{"compound": "Ta2Zr3C5", "space_group": "#187", "method": "vdW-DF-cx", "remark": "doubtful: it includes the strain energy of another functional's geometry", "E_form [eV per atom]": -0.28}
{"compound": "antifluorite potassium telluride", "system": "at a pressure of 4 GPa", "method": "DFT (PBEsol)", "volume [Å^3/atom]": 36.8, "expt.": "K2Te (Fm-3m) at ambient pressure: volume 45.15 Å³/atom (diffraction)"}
{"compound": "Au3Ag2Sn", "space_group": "#12", "system": "-1.5% equibiaxial strain in (001)", "method": "PET-MAD-S 1.6 (machine-learned potential)", "volume [Å^3/atom]": 18.5}
{"compound": "KLi2BN2", "space_group": "#139", "system": "biaxially strained by +1.5% in the (110) plane, cell otherwise fixed", "method": "DFT (LDA)", "static dielectric constant ε_0": 12.5}
{"compound": "TaNbW2As8", "space_group": "#8", "system": "-1% equibiaxial strain in (100)", "method": "DFT (PBEsol)", "density of states N(E) averaged over approximately E_F ± 0.4 eV [states/eV per atom]": 0.327, "E(ε) − E(0) [meV atom⁻¹]": 3.417, "⟨σ_∥⟩ (tension positive) [GPa]": -3.151}
{"compound": "MgMo4Al", "space_group": "#12", "system": "-2.4% equibiaxial strain in (001)", "method": "DFT (PBEsol)", "density of states N(E) averaged over approximately E_F ± 0.2 eV [states/eV per atom]": 0.778, "E(ε) − E(0) [meV atom⁻¹]": 14.91, "⟨σ_∥⟩ (tension positive) [GPa]": -6.163}
{"compound": "Pt3IrSi4", "space_group": "#8", "system": "uniaxial strain ε = -1% along [001]", "method": "vdW-DF2", "density of states N(E) averaged over approximately E_F ± 0.4 eV [states/eV per atom]": 0.229}
{"compound": "Ir2WTiO8", "space_group": "Pm", "method": "PW91", "volume [Å^3/atom]": 11.1}
{"compound": "In2BAs3", "space_group": "#156", "system": "uniaxial strain ε = +0.5% along [0001]", "method": "MACE-MPA-0 (machine-learned potential)", "E(ε) − E(0) [meV atom⁻¹]": 0.187, "uniaxial tensile stress (negative in compression) [GPa]": 0.478}
{"compound": "sodium hydride", "space_group": "#225", "system": "uniaxial strain ε = -1.2% along [001]", "method": "DFT (PBEsol)", "volume [Å^3/atom]": 13.7, "expt.": "unstrained NaH (Fm-3m): volume 14.53 Å³/atom (diffraction)"}
{"compound": "BiMnNi2O6", "space_group": "R3", "method": "PBE+U", "E_form [eV per atom]": -1.44}
{"compound": "gamma-germanium nitride", "space_group": "#227", "method": "WC", "computed minimum direct energy gap [eV]": 1.815}